DFT results

DD-RSH-CAM gives LiHfPtAl (F-43m) a theoretical E_gap of 1.53 eV.
DD-PBE0 gives GaAl2N3 (Imm2) a theoretical E_gap of 5.01 eV. Measurements on GaAl2N3 (alloy, P63mc) find a band gap of 4.87 eV (film, optical transmittance and reflectance).
HSE06 predicts that Heusler MnIr2Ga has a theoretical E_gap of 0.00 eV.
vdW-DF-C09 predicts that Sc3Pt2In (P4/mmm) has a theoretical E_gap of 0.00 eV.
PBEsol+SOC predicts that Rb2MnI5Br (I4mm) has a theoretical E_gap of 0.00 eV.
HSE06 predicts that MoNiAl2 (P4/mmm) has a theoretical E_gap of 0.00 eV.
PBEsol predicts that Sr2IrGe (Amm2) has a theoretical E_gap of 0.00 eV.
HISS predicts that Mo2Si3C5 (R3m) (-1.5% axial strain in the [0001] direction) has a theoretical E_gap of 0.00 eV.
HSE06 predicts that MoIr2Cu (I4/mmm) has a theoretical E_gap of 0.00 eV.
AM05 predicts that Ti2RhC (P63/mmc) (fixed V2RhC cell) has a theoretical E_gap of 0.00 eV.
GW (G₀W₀@r²SCAN) predicts that ordered Si0.4375Ge0.5625 (P3m1) (+2.4% axial strain in the [0001] direction) has a theoretical E_gap of 0.62 eV.
r²SCAN0 gives Lu5YO9 (P31m) a theoretical E_gap of 6.85 eV.